DFT results

At the LDA level, Ti$_2$Au$_2$C (R$\bar{3}$m, no. 166) shows a cell volume per atom of 13.9 Å^3/atom.
At the r²SCAN level, Ti$_4$CO (P2/m, no. 10) shows an enthalpy of formation of -1.39 eV/atom.
According to GGA-PBEsol, Ti$_3$Mo$_3$RhCu (R3, no. 146) has a bulk elastic modulus of 207 GPa.
According to LDA, Ti$_2$GaN MAX phase (in the Ti$_2$AlN lattice) has an average DOS within approximately ±0.2 eV of the Fermi level of 0.399 states/eV per atom.
According to r²SCAN, Ca$_3$LaCd$_4$Si$_4$ (C2/m, no. 12) has a calculated E$_g$ of 0.00 eV.
According to HSE06, Ti2HfNi (P4/mmm) has an enthalpy of formation of -0.10 eV/atom.
At the r²SCAN level, Co2InB2 (Cmmm) shows an enthalpy of formation of 0.00 eV/atom.
As measured, unstrained FeSi2 (P4/mmm) has a volume of 12.47 Å³/atom (diffraction). According to HSEsol, iron disilicide (Fm$\bar{3}$m, no. 225) (biaxially strained by +1% in the (111) plane) has a cell volume per atom of 12.3 Å^3/atom.
At the GGA-PBEsol level, EuIn2O4I (P4/mmm) shows a calculated density of 6.987 g/cm3, an average nearest-neighbor distance of 2.335 Å, an a-axis lattice constant of 3.911 Å, a lattice parameter c of 8.896 Å and an average In-site bond length (4 nearest neighbors) of 2.120 Å.
According to GGA-PBEsol, Ga2BiSbS8 (Cmmm) has a cell volume per atom of 22.0 Å^3/atom.
According to vdW-DF3-opt1, TiAuAl$_2$ (P4/mmm, no. 123) has an enthalpy of formation of -0.53 eV/atom.
At the SevenNet-l3i5 (machine-learned potential) level, CsScS$_2$ (R$\bar{3}$m, no. 166) shows an elastic modulus C$_{44}$ of 24.98 GPa, an isotropic Poisson ratio (VRH) of 0.263, a speed of sound (longitudinal, polycrystalline) of 4.631 km s⁻¹, a v$_t$ (polycrystal) of 2.627 km s⁻¹ and a θ$_D$ from elastic constants of 293.2 K.